How well do first-principles methods describe orthorhombic Mo2C?

Electron-phonon coupling. Calculations give 0.69 with linear response in r2SCAN and 0.69 with DFT-r2SCAN. Experiment gives 0.51 (polycrystal, by McMillan's formula, inverted McMillan formula).

Shear modulus. Calculations give 156 GPa with DFT-r2SCAN, 166 GPa with DFT (LDA) and 159 GPa with r2SCAN+rVV10. Experiment gives 139 GPa (ultrasonic pulse-echo).